Calculated properties

CaPd2As2 [I4/mmm] was studied in DFT-LDA, where its volume equals 18.1 Å^3/atom.

Within PBE+D3(BJ), ordered In0.25Ga0.75Se0.5S0.5 [P3m1] is found to have an enthalpy of formation of -0.59 eV atom⁻¹.

Within vdW-DF-cx, WVS3Se [P3m1] (+1.6% biaxial strain in the (0001) plane) is found to have a near-Fermi-level density of states (DOS, window half-width ≈ 0.2 eV) of 0.299 states/eV per atom, a spin polarisation in the vicinity of the Fermi level of -36.85 % and a maximum spin magnetic moment on a single atom of 0.753 μB.

Within DFT (PBEsol), Sr2FeO3Cl [P4/nmm] is found to have a volume of 15.4 Å^3/atom. Experiment gives Sr2FeO3Cl (P4/nmm) a volume of 15.72 Å³/atom (diffraction).